First-principles data

We ran r²SCAN on Na2Nb3SbO11 (space group C2/m) (no spin) and found that its density is 5.20 g/cm³ and its cohesive energy is 5.74 eV/atom.
When Sr4SiIBr3 (space group C2/m) is calculated with r²SCAN, the density is 3.65 g/cm³, the energy above competing phases is 29 meV/atom and the cohesive energy is 3.59 eV/atom.
When MgH2 (space group Pn-3m) is calculated with HSE06, the calculated band gap is 4.34 eV.
We ran r2SCAN+U on CrVO4 (space group Pna21) and found that its calculated band gap is 0.98 eV. Experiment gives CrVO4 (phase II) a band gap of 2.6 eV.
We ran r2SCAN+rVV10 on Bi2Au2AgK3 (space group C2/m) and found that its energy of formation is -0.39 eV per atom.
When BaP2N4 (space group F-43m) is calculated with r²SCAN, the net moment is 0.00 μB per atom.
We ran r2SCAN+rVV10 on ZrAg2Rb2S4 (space group C222) and found that its net moment is 0.00 μB per atom.
We ran r²SCAN on lanthanum nickel dicarbide (LaNiC2) (space group Cmcm) and found that its density is 6.64 g/cm³, its cohesive energy is 6.30 eV/atom and its states at Fermi level is 0.46 per eV per atom.
We ran r2SCAN+rVV10 on Mg3SbAs (space group Pnma) and found that its density is 3.41 g/cm³, its energy above competing phases is 15 meV/atom and its cohesive energy is 2.88 eV/atom.
When potassium germanium tribromide (KGeBr3) (space group P2_13) is calculated with HSE06, the calculated least direct gap is 3.91 eV.
When Ni3Mg5Sb (space group P1) is calculated with r²SCAN, the density is 4.59 g/cm³, the energy above competing phases is 39 meV/atom, the cohesive energy is 2.99 eV/atom and the states at Fermi level is 0.36 per eV per atom.
When lithium calcium aluminium fluoride (LiCaAlF6) (space group P6_322) is calculated with r²SCAN, the volume is 11.6 Å³ per atom. In experiments on LiCaAlF6 (P-31c), the volume is 11.63 Å³/atom (diffraction).